DFT results

Ti6C2O (P42/mnm) by r²SCAN => volume 12.8 Å³ per atom
hexagonal PdCu3Co4 (P-6m2, no. 187) by MACE-MPA-0 (machine-learned potential) => volume 12.0 Å³ per atom
orthorhombic Fe5SbAs3 (Imm2, no. 44) by r²SCAN (remark: doubtful) => volume 15.7 Å³ per atom
Ag2ScAlO4 (R-3m) by SevenNet-l3i5 (machine-learned potential) => volume 12.8 Å³ per atom
C6F8O4 (P-1), +1.5% uniaxial strain along [100] by rVV10 => volume 11.9 Å³ per atom
rhombohedral ZnPd2CoSc4 (R-3m, no. 166) by PBEsol => volume 16.9 Å³ per atom
tetragonal ZnHg2Mg2Se5 (I-4m2, no. 119) by PBEsol => volume 26.5 Å³ per atom
Cs4KCuO2Te (P4/mmm) by HSE06 => volume 36.6 Å³ per atom
trigonal AlIrBaO6 (P-31c, no. 163) by GAM => volume 14.7 Å³ per atom
trigonal Sn4AgAuPd2 (P-3m1, no. 164), +0.5% uniaxial deformation along [0001] by OFR2 => volume 21.1 Å³ per atom
Hf3Ta2Co2 (C2/m), at 4 GPa by r²SCAN => volume 17.0 Å³ per atom
monoclinic Ca3N2 (C2/m, no. 12) by PBEsol => volume 16.8 Å³ per atom
N-Nb2O5 by r²SCAN => volume 14.1 Å³ per atom; vs experimental value: Nb2O5 (C2/c): volume = 11.91 Å³/atom (diffraction)
CsHgN3O6 (R3), -3% biaxial strain in the (0001) plane by PET-OMat-S (machine-learned potential) => volume 16.3 Å³ per atom
Th3P4-type Hf3N4, (110)-plane biaxial strain: +1.5% by HSE06 => volume 10.9 Å³ per atom; vs experimental value: unstrained Hf3N4 (I-43d): volume = 10.75 Å³/atom (diffraction)
tetragonal SnPt4Sr2GeSi2 (P-4m2, no. 115), P = 16 GPa by PBEsol => volume 17.5 Å³ per atom
orthorhombic Al4OsLa (Pmma, no. 51) by r²SCAN => volume 19.4 Å³ per atom
tetragonal Ni2CaSb2 (I4/mmm, no. 139) by BEEF-vdW => volume 21.1 Å³ per atom
hexagonal PdPt2La3Mg3 (P-62m, no. 189), (0001)-plane biaxial strain: -0.5% by PET-OMat-S (machine-learned potential) => volume 23.8 Å³ per atom
V5NiSi2 (P-4m2) by PBEsol => volume 12.2 Å³ per atom
B20 CrGe (P213), at 3 GPa by PET-OMat-S (machine-learned potential) => volume 13.5 Å³ per atom
Au6In5 (C2/m) by PBEsol => volume 20.5 Å³ per atom
monoclinic C2H12F6N6Ti (C2/m, no. 12) by HSE06+D3 => volume 9.6 Å³ per atom
SiSe2 (C2) by PBEsol => volume 31.9 Å³ per atom; vs experimental value: SiSe2 (Ibam): volume = 28.25 Å³/atom (diffraction)
cubic FeSi (Pm-3m, no. 221) by r2SCAN+rVV10 => volume 10.1 Å³ per atom
SrAgSn (P-62m) by r2SCAN+SOC => volume 26.8 Å³ per atom
cubic WTa6Si (Pm-3, no. 200) by r²SCAN => volume 17.2 Å³ per atom
tetragonal Co5Pt2Fe3 (P4/mmm, no. 123) by SevenNet-l3i5 (machine-learned potential) => volume 12.1 Å³ per atom
rhombohedral Mg3Be2Se2Te3 (R3m, no. 160) by r²SCAN => volume 26.4 Å³ per atom
Zr3Pb3C4Ge2 (Pmm2) by PBEsol => volume 20.5 Å³ per atom
rhombohedral Al3In4P4As3 (R3m, no. 160), P = 1 GPa by r²SCAN => volume 24.1 Å³ per atom
hexagonal SrO (P6_3/mmc, no. 194), (11-20)-plane biaxial strain: -2% by PET-OMat-S+D3(BJ) (machine-learned potential) => volume 16.5 Å³ per atom; vs experimental value: unstrained SrO (Fm-3m): volume = 17.01 Å³/atom (diffraction)